As1 Ga1 Lu1 P1 [Pmm2, #25] / PBEsol / a-axis lattice constant: 4.048 Å / unit-cell parameter b: 4.125 Å / c-axis length: 6.106 Å / mass per unit volume: 5.710 g/cm^3 / average distance from each atom to its closest neighbor: 2.484 Å
Al6 Ba1 Hf1 Ni4 [P6/mmm, #191], (0001)-plane biaxial strain: -2.4% / PBEsol / a-axis lattice constant: 5.145 Å / c-axis length: 8.053 Å / mass per unit volume: 6.408 g/cm^3 / average distance from each atom to its closest neighbor: 2.553 Å / min. Al–1NN distance: 2.447 Å / d_max from Al to its first coordination shell: 2.572 Å
Ge1 Hg1 S1 Te1 [P4/mmm, #123] / r2SCAN / mean atomic volume: 24.5 Å^3/atom
C5 Ge1 Si4 [P3m1, #156] / PBE / mean atomic volume: 10.8 Å^3/atom
As4 Ba1 Fe4 Rb1 [Cmmm, #65] / PBE / density of states at the Fermi level: 0.890 states/eV per atom / spin polarisation near the Fermi level: -63.91 % / max. atomic spin moment m_s: 0.551 μB
sinoite (Si2N2O), +2.4% [100] uniaxial strain / PBE / electron effective mass: 0.47 m_e
InGaAl2Sb4 [R3m] / SevenNet-l3i5 (machine-learned potential) / formation energy per atom: -0.14 eV per atom
Mo1 Ru3 [Pm-3m, #221] / PBE / mean atomic volume: 14.2 Å^3/atom
Cl1 H2 Li1 O1 [Cmcm, #63], at the lattice parameters of LiH2OBr / PBEsol+D3 (remark: doubtful) / hole effective mass (harmonic mean over directions): 1.849 m_e
Ni1 W3 [Fm-3m, #225] / EAM (force field) / bulk modulus: 237 GPa
HfNbO4 [P21] / PBE / DOS within ~0.4 eV of E_F: 0.469 states/eV per atom
Sn5C3 [P-43m] / PBEsol / lowest q = 0 optical phonon frequency ν_opt (minus sign if imaginary): 69.96 1/cm
Al3 Lu1 O6 [R3, #146], uniaxial ε_[1-100] = +1.6%, ε_⊥ = 0 / HSEsol / theoretical VBM–CBM gap: 6.42 eV
Hf2NbN3 [Immm], on the lattice of Ti2NbN3 / PBEsol / DOS within ~0.2 eV of E_F: 0.280 states/eV per atom
α-Mn2O3 [Ia-3, #206] / PBE+U / max. atomic spin moment m_s: 4.000 μB; vs experimental value: Mn2O3 (Pbca): ordered moment 3.1 μB (for Mn, 2 K, neutron powder diffraction)
Hf1 O8 Zr3 [C2/c, #15] / MACE-MPA-0 (machine-learned potential) / highest zone-center phonon frequency of the computed cell: 683.5 1/cm / total-energy difference E − E(ordered Amm2): -0.329 meV atom⁻¹
SrPbZrRuO6 [Pmmm] / r2SCAN (remark: doubtful: it includes the strain energy of another functional's geometry) / formation energy per atom: -2.36 eV per atom
Mo1 Se1 Te1, isolated sheet / PBE (remark: doubtful) / electron affinity χ: 4.71 eV
Pt1 Te4 Ti1 [P2/m, #10], at a pressure of 4 GPa / PBE+D3(BJ) / DOS within ~0.2 eV of E_F: 0.595 states/eV per atom
Ge2 Ti1 Zr1 [Pmmn, #59], at a pressure of 9 GPa / r2SCAN / DOS within ~0.2 eV of E_F: 0.327 states/eV per atom
Hf1 O8 Si2 Sn1 [Pmmm, #47] / PBEsol / mass per unit volume: 6.643 g/cm^3 / average distance from each atom to its closest neighbor: 1.844 Å
In3 Lu1 [Pm-3m, #221], at the lattice parameters of LaIn3 / SCAN (remark: doubtful) / DOS within ~0.2 eV of E_F: 0.399 states/eV per atom / mean Fermi speed: 8.194 10⁵ m/s
Sn3Ge3Si2 [Pmm2] / PBEsol / bulk modulus: 60 GPa
N1 W1 [P63mc, #186], at a pressure of 8 GPa / PBEsol / DOS within ~0.2 eV of E_F: 0.646 states/eV per atom / mean Fermi speed: 4.143 10⁵ m/s